chalcopyrite MgSiP2 in I-42d was studied in r2SCAN, where its mean atomic volume equals 20.8 Å³/atom. When it is measured, the volume is 20.65 Å³/atom (diffraction).
Within r2SCAN, trigonal TlLiGeF6 in P312, no. 149 is found to have a wavenumber of the lowest-lying optical phonon at the Brillouin zone centre (negative if imaginary) of 49.90 cm-1, a mean clamped-ion dielectric constant of 2.236, a zero-frequency electronic refractive index (directional average) of 1.496 and an extraordinary minus ordinary refractive index of 0.034.
orthorhombic SnSi5 in Imm2, no. 44 was studied in PET-OMAD-S (machine-learned potential), where its E_f equals 0.07 eV atom⁻¹.
tetragonal Cu2SrO2 in I41/amd, no. 141 (+1.5% biaxial strain in the (001) plane, other dimensions held) was studied in r2SCAN, where its E_strain equals 2.485 meV/atom and its average in-plane normal stress (+ tensile, − compressive) equals 2.088 GPa.
rock salt indium(III) arsenide in Fm-3m, no. 225 (-1% biaxial strain in the (001) plane) was studied in vdW-DF3-opt2, where its mean atomic volume equals 22.9 Å³/atom. Measurements on unstrained InAs (F-43m) find a volume of 27.79 Å³/atom (diffraction).
SnCl3 in R-3 was studied in optB88-vdW, where its wavenumber of the lowest-lying optical phonon at the Brillouin zone centre (negative if imaginary) equals 32.62 cm-1.
Within rev-vdW-DF2, SnSbSe in Pmn21 (remark: doubtful: it includes the strain energy of another functional's geometry) is found to have an E_f of -0.08 eV atom⁻¹.
Within HSE06, monoclinic Sn3Ca2O8 in C2/m, no. 12 (-2% uniaxial strain along [010]) is found to have a calculated minimum direct band gap of 4.723 eV.